DFT results

Calculations on GdCuGe in P6_3/mmc with DFT-r2SCAN yield a formation energy of -0.72 eV atom⁻¹.

With DFT-r2SCAN, we obtain for Cs2NaCrI6 in P-3m1 a cell volume per atom of 43.6 Å3/atom.

With diffusion Monte Carlo on cohesion (with LDA's fixed nodes), we obtain for BPS4 in I222 a DMC cohesive energy of 3.86 eV atom⁻¹.

With PBE0, we obtain for Li3CrH2O2 in Cmmm a maximum atomic magnetic moment μ_max of 2.22 μB, a saturation magnetization of 0.00 T and a magnetic energy difference ΔE = E_other − EFM (lowest-energy other order) of -37 meV per magnetic atom.

With r2SCAN+U, we obtain for AgNiPt2O6 in Immm a calculated density of 9.61 g/cm^3, a ΔE vs. competing phases of 52 meV atom⁻¹ and a density of states at the Fermi level of 0.10 per eV per atom.

With DFT-r2SCAN, we obtain for Cr2TeSeBr in Pnma a calculated density of 5.30 g/cm^3, a ΔE vs. competing phases of 41 meV atom⁻¹ and a cohesive energy per atom of 3.33 eV atom⁻¹.

Calculations on Cs2InGaBr6 in Fm-3m with r2SCAN with spin-orbit coupling yield a VBM spin splitting (r2SCAN) of 0.000 meV, a r2SCAN-calculated Rashba SOC parameter α of the VB edge of 0.00 eV Å, a conduction-band-edge spin splitting calculated with r²SCAN of 0.000 meV, an αR (CBM, r2SCAN) of 0.00 eV Å and a valence-band-edge valley splitting calculated with r²SCAN of 0.000 meV.

With DFT-PBE, we obtain for LiLuSi2O6 in C2/c a calculated lowest direct bandgap of 5.09 eV.

With r2SCAN+U, we obtain for Li5Fe3O8 in C2/m a magnetic moment per atom of 0.00 μB/atom.

With r2SCAN+rVV10, we obtain for Bi2Sn2Se2S3 in Pnma a cell volume per atom of 26.3 Å3/atom.

Calculations on Re3Si4As3 in Im-3m with DFT-PBE yield a calculated energy band gap of 0.00 eV.

With DFT-r2SCAN, we obtain for Ni(OH)3·H2O in Pc a calculated density of 3.25 g/cm^3, a ΔE vs. competing phases of 58 meV atom⁻¹ and a cohesive energy per atom of 3.77 eV atom⁻¹.

With DFT-r2SCAN, we obtain for Y2Ni2Pb in P4/mbm a modulus of elasticity in shear of 36 GPa and a Young modulus of 94 GPa.

Calculations on GdAlWO6 in P-31c with DFT-HSE06 yield a magnetic moment per atom of 0.78 μB/atom.

Calculations on Mo4FeNiB4 in P4/mnc with DFT-r2SCAN yield a formation energy of -0.44 eV atom⁻¹.

With DFT-PBE, we obtain for CaNiN in P4_2/mmc a bulk modulus K of 107 GPa.

Calculations on LiBe(CO3)F in P31c with DFT-HSE06 yield a magnetic moment per atom of 0.00 μB/atom.

With DFT-r2SCAN, we obtain for LiMnCl3 in P1 a formation energy of -1.79 eV atom⁻¹.

Measurements on LiMnO2 (orthorhombic, Pmmn) find a density of 4.2 g/cm³. Calculations on LiMnO2 in P2_1/c with r2SCAN+U+rVV10 yield a calculated density of 4.41 g/cm^3 and a ΔE vs. competing phases of -36 meV atom⁻¹.

Calculations on Rb2TlMgF6 in Fm-3m with r2SCAN+U yield a maximum atomic magnetic moment μ_max of 0.22 μB, a saturation magnetization of 0.00 T and a magnetic energy difference ΔE = E_other − EFM (lowest-energy other order) of -26 meV per magnetic atom.

Calculations on AlVO3 in R-3 with DFT-HSE06 yield a calculated lowest direct bandgap of 2.52 eV.

With DFT-HSE06, we obtain for double perovskite Cs2AgAsCl6 in Fm-3m a calculated lowest direct bandgap of 3.23 eV.

With DFT-r2SCAN, we obtain for PdSiS in Pca21 a formation energy of -0.57 eV atom⁻¹.

With r2SCAN+D4, we obtain for LuOCl in R-3m a calculated density of 6.82 g/cm^3 and a ΔE vs. competing phases of -98 meV atom⁻¹.

With r2SCAN+rVV10, we obtain for KSr2I4Br in I4/mcm a calculated dE_g/d ln V of 1.94 eV, a pressure coefficient of the energy gap (dE_g/dp) of -102.2 meV per GPa and a calculated dE_g^dir/d ln V of 1.94 eV.

With DFT-r2SCAN, we obtain for Cs2RuH6Te in Imm2 a calculated lowest direct bandgap of 1.73 eV.

Calculations on KMnO4H4 in P-1 with a learned potential, which relaxed it where DFT didn't yield a volume of the structure optimised with an ML potential alone of 10.59 Å3/atom, a formation energy ΔEf predicted by a machine-learned interatomic potential (MLIP) for its own relaxed structure of -1.477 eV atom⁻¹ and a distance to the convex hull for the structure optimised solely with a machine-learnt potential of 27 meV atom⁻¹.

Calculations on Gd7Rh3 in P63mc with DFT-r2SCAN yield a magnetic moment per atom of 5.36 μB/atom.

Calculations on CaFeSn in P4/nmm with DFT-r2SCAN yield a formation energy of -0.30 eV atom⁻¹.

Calculations on NdMoBO6 in P2_1 with r2SCAN+rVV10 yield a bulk modulus K of 124 GPa.

Experimentally, InBr (Cmcm) has a band gap of 2.13 eV (single crystal, 2 K, wavelength-modulated absorption). Calculations on InBr in Cmcm with DFT-HSE06 yield a calculated energy band gap of 1.21 eV.

Calculations on RbMoTeF5 in P-1 with r2SCAN+U yield a formation energy of -2.43 eV atom⁻¹.